B1WC gives trigonal YHgO6I [P312, trigonal] a calculated lowest direct bandgap of 3.103 eV.

PBEsol predicts that rhombohedral ScIn3AlN5 [R3m, rhombohedral] has an electron effective mass of 0.12 m_0.

r2SCAN predicts that monoclinic Pb6Bi3IBr2 [C2/m, monoclinic] has a lowest q = 0 optical phonon frequency ν_opt (minus sign if imaginary) of 18.77 cm-1.

HSE06 predicts that monoclinic SrSn2Br5Cl [Cm, monoclinic] (at the lattice parameters of SrPb2Br5Cl) has a calculated lowest direct bandgap of 3.624 eV.

PET-OMat-S (machine-learned potential) gives orthorhombic Cs2NaLiTeSe [I2_12_12_1, orthorhombic] a transverse sound velocity v_t of the polycrystalline aggregate of 1.426 km/s and a Debye temperature (elastic) of 143.1 K.

r2SCAN gives cubic titanium trialuminide (uniaxially strained by +1% along [110], zero transverse strain) (remark: without LO-TO splitting) a highest optical phonon frequency at Γ of 356 cm-1.

HISS gives triclinic ZnIn3AsS4 [P1, triclinic] (remark: without LO-TO splitting) a highest optical phonon frequency at Γ of 339 cm-1.

As measured, unstrained Mg2GeO4 (Fd-3m) has a highest zone-centre phonon of 777 cm⁻¹ (powder, Raman). r2SCAN predicts that spinel magnesium orthogermanate (ε_biax = -2% in the (001) plane) (remark: without LO-TO splitting) has a highest optical phonon frequency at Γ of 795 cm-1.